## Cd2HgZnTe4 in Cm
r2SCAN meta-GGA results
remark: doubtful: so small a gap may close between the k-points
calculated energy band gap: 0.05 eV

## BN in F-43m
HSE06 hybrid DFT results
calculated energy band gap: 5.81 eV
experiment: band gap = 6.4 eV (zincblende, 300 K)

## CoNi3Pt8 in Pm-3m
DFT (PBE) results
calculated energy band gap: 0.00 eV

## Pb2In2Se5 in P-3m1
rev-vdW-DF2 results
remark: doubtful: the gap is so narrow that the bands may be crossed or inverted
calculated energy band gap: 0.06 eV

## rhombohedral Ba2BiSbO6, under biaxial strain of +1.6% in the (10-10) plane
GW (G₀W₀@PBE) results
calculated energy band gap: 2.77 eV

## hexagonal Ge2Sb2Te5, uniaxially strained by +1% along [1-100]
PBE0@PBE results
calculated energy band gap: 0.95 eV
experiment: unstrained Ge2Sb2Te5 (hexagonal, P-3m1): optical gap = 0.5 eV

## ZrTe2 in Cmce
DFT-LDA results
calculated energy band gap: 0.00 eV

## MgFeAu in Amm2, at a pressure of 5 GPa
r2SCAN meta-GGA results
calculated energy band gap: 0.00 eV

## PtCoOSe in R3m, +2.25% uniaxial strain along [1-100], other dimensions held
optB88-vdW results
calculated energy band gap: 0.00 eV

## WPI in P-6m2
vdW-DF-cx results
calculated energy band gap: 0.00 eV

## Ta3AlC2 MAX phase, under biaxial strain of -2% in the (0001) plane
r2SCAN meta-GGA results
calculated energy band gap: 0.00 eV

## CaMgZr2P4 in P4/mmm
DFT (PBE) results
calculated energy band gap: 0.00 eV

## CsLuTi2O6 in Amm2, at a pressure of 1.5 GPa
r2SCAN meta-GGA results
calculated energy band gap: 2.77 eV

## GaS, nanosheet
PBE+D3(BJ) results
calculated energy band gap: 2.55 eV

## CdCl2 in P42/mnm
HSE06@PBE results
calculated energy band gap: 3.77 eV
experiment: CdCl2 (R-3m): band gap = 6.4 eV (single crystal, near-normal-incidence reflectance)

## Al4TeSe2S, nanosheet
PBEsol+D3 results
calculated energy band gap: 1.40 eV